Calculated properties

| crystal | space group | system | functional | remark | result | observed |
|---|---|---|---|---|---|---|
| Ca5MgS6 | C2/m | - | DFT (PBEsol) | - | calculated lowest direct band-gap energy E_dir 2.942 eV | - |
| Nb6PdRh | Pm-3 | - | TPSS | doubtful: it includes the strain energy of another functional's geometry | E_form -0.18 eV/atom | - |
| Hg2SiSe4 | I-4 | - | DFT (PBEsol) | - | E_form -0.31 eV/atom | - |
| La2Rh2Ag | P2/m | +2.4% biaxial strain in the (001) plane | DFT (r2SCAN) | - | length of lattice vector a 4.122 Å; cell parameter along the b axis 3.974 Å; unit cell dimension c 7.700 Å; ρ 8.079 g cm⁻³; average nearest-neighbour interatomic distance 2.802 Å; minimum first-shell distance around La 2.926 Å | - |
| ordered BiPTe2I1.5Br0.5 | Cm | - | HSE06+D3(BJ) | - | reciprocal of the direction-averaged inverse hole effective mass 0.574 m₀; Voigt–Reuss–Hill shear modulus 12.89 GPa; Hill-averaged Young's modulus 33.01 GPa; highest zone-center phonon frequency of the computed cell 310.8 cm^-1; ΔE_mix vs. Pm BiPTe2I2 and Pm BiPTe2Br2 2.718 meV/atom; Poisson's ratio (Hill) 0.280 | - |
| strontium nitride hydride (Sr2NH) | P-3m1 | at the lattice parameters of Ba2NH | DFT (PBEsol) | - | softest optical mode frequency at q = 0 (negative if unstable) 96.02 cm^-1 | - |
| VMoSSe3 | P3m1 | at the lattice parameters of TaMoSSe3 | r²SCAN+D3(BJ) | without LO-TO splitting | highest phonon wavenumber at q = 0 (without LO–TO splitting) 424 cm^-1 | - |
| BeLi2Br4 | I-42m | - | rSCAN | - | average volume per atom 26.2 Å³ per atom | - |
| ordered YAl0.5In0.5Br4 | P-1 | at the lattice parameters of Y2AlInI8 | r²SCAN+rVV10 | - | average nearest-neighbour interatomic distance 2.872 Å; ⟨d⟩ from the Br site to its 3 NNs 3.068 Å | - |
| Ti5Ta | P-1 | - | hybrid DFT (HSE06) | - | E_form 0.10 eV/atom | - |
| Na2TlInBr4 | P2/m | uniaxially strained by +1.5% along [100] | MACE-MPA-0 (machine-learned potential) | without LO-TO splitting | highest phonon wavenumber at q = 0 (without LO–TO splitting) 140 cm^-1 | - |
| Al4NPAs2 | P-42m | ε_biax = +2% in the (001) plane, all other strains zero | PET-MAD-S 1.6 (machine-learned potential) | - | softest optical mode frequency at q = 0 (negative if unstable) 125.1 cm^-1 | - |
| ZrPd6In | P4/mmm | - | DFT (r2SCAN) | - | electron-phonon resistivity at 300 K 8.2 micro-ohm cm | - |
| MgLaRh4 | F-43m | - | DFT (r2SCAN) | - | calculated bandgap energy 0.00 eV | - |
| WOF3 | Cmcm | +0.8% biaxial strain in the (100) plane | r²SCAN+rVV10 | - | calculated bandgap energy 0.00 eV | - |
| ZrTa2N | P4/nmm | - | DFT (r2SCAN) | - | electron-phonon resistivity at 300 K 33.0 micro-ohm cm | - |
| V3Mo5 | P4/mmm | 12 GPa | PET-OMat-S (machine-learned potential) | - | average volume per atom 14.1 Å³ per atom | - |
| ordered Hf0.75Ti0.25P | P3m1 | - | DFT (r2SCAN) | - | length of lattice vector a 3.629 Å; unit cell dimension c 12.18 Å; ρ 8.454 g cm⁻³; average nearest-neighbour interatomic distance 2.550 Å | - |
| indium monoselenide (InSe) | C2/m | -0.75% isotropic strain within the (100) plane | r²SCAN+D3(BJ) | doubtful: it relaxed to a cell whose proportions differ from the given one's by over 8% | softest optical mode frequency at q = 0 (negative if unstable) 61.24 cm^-1 | - |
| CsCuC2 | P4/mmm | - | SG4 | without LO-TO splitting | highest phonon wavenumber at q = 0 (without LO–TO splitting) 1959 cm^-1 | CsCuC2 (P42/mmc): highest zone-centre phonon 1945 cm⁻¹ (powder, Raman) |
| NbIrGa | P-62m | - | PET-OMat-S (machine-learned potential) | without LO-TO splitting | highest phonon wavenumber at q = 0 (without LO–TO splitting) 246 cm^-1 | - |
| scheelite-type yttrium orthovanadate | - | - | DFT (r2SCAN) | without LO-TO splitting | highest phonon wavenumber at q = 0 (without LO–TO splitting) 847 cm^-1 | highest zone-centre phonon 829.4 cm⁻¹ (Raman scattering) |
| 3R β-CuCNS | R3m | uniaxially strained by -1% along [11-20] | DFT (PBEsol) | without LO-TO splitting | highest phonon wavenumber at q = 0 (without LO–TO splitting) 2162 cm^-1 | unstrained CuCNS (3-layer polytype, R3m): highest zone-centre phonon 2173 cm⁻¹ (powder, Raman) |
| KNbTe2 | P63/mmc | - | PET-OMat-S+D3(BJ) (machine-learned potential) | without LO-TO splitting | highest phonon wavenumber at q = 0 (without LO–TO splitting) 265 cm^-1 | - |